First-principles data

crystal  space group  case  functional  result  lab value
Ag₆SiMoO₈  R3, rhombohedral  -  GGA-PBE  lattice parameter a 9.316 angstrom; lattice constant c 10.10 angstrom; crystallographic density D_x 5.902 g/cm³; mean nearest-neighbour distance 1.895 angstrom; shortest bond length from O to its first coordination sphere 1.663 angstrom; maximum distance from O to its first-shell neighbors 1.805 angstrom  -
In₄NP₂Sb  P4̄m2, tetragonal  -  r2SCAN meta-GGA  lattice parameter a 4.154 angstrom; lattice constant c 11.46 angstrom; crystallographic density D_x 5.513 g/cm³; mean nearest-neighbour distance 2.478 angstrom  -
Rb₂GeS₃  C2/m, monoclinic  ε_biax = +1.5% in the (001) plane  GGA-PBEsol  lattice parameter a 13.64 angstrom; length of lattice vector b 6.934 angstrom; lattice constant c 9.631 angstrom; crystallographic density D_x 3.066 g/cm³; mean nearest-neighbour distance 2.574 angstrom; shortest bond length from Ge to its first coordination sphere 2.172 angstrom  -
Pt₃Ge₂  Cmcm, orthorhombic  under uniaxial strain of -1.2% in the [010] direction  GGA-PBEsol  lattice parameter a 3.478 angstrom; length of lattice vector b 12.03 angstrom; lattice constant c 7.625 angstrom; crystallographic density D_x 15.21 g/cm³; mean nearest-neighbour distance 2.551 angstrom; shortest bond length from Pt to its first coordination sphere 2.526 angstrom  -
Hg₆Si₂O₇  C2/m, monoclinic  under uniaxial strain of +0.8% in the [100] direction  PBE+D3(BJ)  lattice parameter a 12.03 angstrom; length of lattice vector b 7.568 angstrom; lattice constant c 6.139 angstrom; crystallographic density D_x 8.799 g/cm³; mean nearest-neighbour distance 1.861 angstrom; shortest bond length from Si to its first coordination sphere 1.632 angstrom  Hg6Si2O7 (C2/m): a = 11.755, b = 7.678, c = 5.991 Å (single crystal, single-crystal X-ray diffraction, on the paper's own axes); unstrained Hg6Si2O7 (edgarbaileyite, C2/m): density 9.4 g/cm³ (directly measured)
GaAlNP  P3m1, trigonal  under uniaxial strain of -1.2% in the [112̄0] direction  GGA-PBEsol  lattice parameter a 3.507 angstrom; lattice constant c 5.823 angstrom; crystallographic density D_x 3.829 g/cm³; mean nearest-neighbour distance 2.030 angstrom; shortest bond length from Ga to its first coordination sphere 2.084 angstrom; maximum distance from Ga to its first-shell neighbors 2.337 angstrom  -
Sc₂InN₃  I4/mmm, tetragonal  -  r2SCAN meta-GGA  lattice parameter a 3.223 angstrom; lattice constant c 13.75 angstrom; crystallographic density D_x 5.738 g/cm³; mean nearest-neighbour distance 2.237 angstrom; shortest bond length from Sc to its first coordination sphere 2.216 angstrom; maximum distance from Sc to its first-shell neighbors 2.308 angstrom  -
MnP-type chromium phosphide  Pnma, orthorhombic  ε_biax = -3% in the (100) plane  GGA-PBE  lattice parameter a 5.456 angstrom; length of lattice vector b 2.971 angstrom; lattice constant c 5.764 angstrom; crystallographic density D_x 5.898 g/cm³; mean nearest-neighbour distance 2.300 angstrom; shortest bond length from Cr to its first coordination sphere 2.300 angstrom  CrP (Pnma): a = 5.36, b = 3.11, c = 6.02 Å (on the paper's own axes); unstrained CrP (Pnma): density 5.5 g/cm³ (single crystal, 300 K, electrolytic crystals, specific gravity)
Li  Im-3m  -  GGA-PBE  lattice parameter a 3.438 angstrom; crystallographic density D_x 0.567 g/cm³; mean nearest-neighbour distance 2.977 angstrom  a = 3.51 Å (bcc, higher-temperature allotrope), density 0.534 g/cm³ (bc cubic, 293 K)
Cr₃Os₅B₂  P4/mbm, tetragonal  -  GGA-PBE  lattice parameter a 9.248 angstrom; lattice constant c 2.902 angstrom  -
HfNbTi₂O₈  Pmmm, orthorhombic  ε_biax = -1% in the (100) plane  GGA-PBE  lattice parameter a 3.099 angstrom; length of lattice vector b 6.611 angstrom; lattice constant c 6.710 angstrom; crystallographic density D_x 5.981 g/cm³; mean nearest-neighbour distance 2.006 angstrom; shortest bond length from Hf to its first coordination sphere 2.051 angstrom  -
Nb₂MoN₃  P6̄m2, hexagonal  -  GGA-PBEsol  lattice parameter a 2.941 angstrom; lattice constant c 16.39 angstrom; crystallographic density D_x 8.759 g/cm³; mean nearest-neighbour distance 2.170 angstrom  -
ZnSnO₃ (zinc metastannate)  C2/m, monoclinic  -  GGA-PBE  lattice parameter a 13.03 angstrom; length of lattice vector b 3.270 angstrom; lattice constant c 6.169 angstrom; crystallographic density D_x 6.051 g/cm³; mean nearest-neighbour distance 1.985 angstrom; angle between the a and c axes of the conventional cell 104.2 deg  -
Cs₂S₃ (dicesium trisulfide)  Cmc2₁, orthorhombic  ε_biax = +1% in the (010) plane  GGA-PBEsol  lattice parameter a 7.639 angstrom; length of lattice vector b 10.86 angstrom; lattice constant c 8.014 angstrom; crystallographic density D_x 3.616 g/cm³; mean nearest-neighbour distance 2.607 angstrom; shortest bond length from S to its first coordination sphere 2.090 angstrom  Cs2S3 (Cmc21): a = 7.712, b = 10.939, c = 8.111 Å (diffraction, on the paper's own axes); unstrained Cs2S3 (Cmc21): density 3.47 g/cm³
Fe₃CoPt₄  C2/m, monoclinic  under uniaxial strain of -0.5% in the [001] direction  GGA-PBE  lattice parameter a 9.280 angstrom; length of lattice vector b 5.447 angstrom; lattice constant c 4.616 angstrom; crystallographic density D_x 15.07 g/cm³; mean nearest-neighbour distance 2.669 angstrom; shortest bond length from Pt to its first coordination sphere 2.662 angstrom  -
TeSe2  P43212  -  GGA-PBE  lattice parameter a 6.488 angstrom; lattice constant c 9.173 angstrom; crystallographic density D_x 4.912 g/cm³; mean nearest-neighbour distance 2.617 angstrom; shortest bond length from Te to its first coordination sphere 2.617 angstrom; maximum distance from Te to its first-shell neighbors 2.809 angstrom  -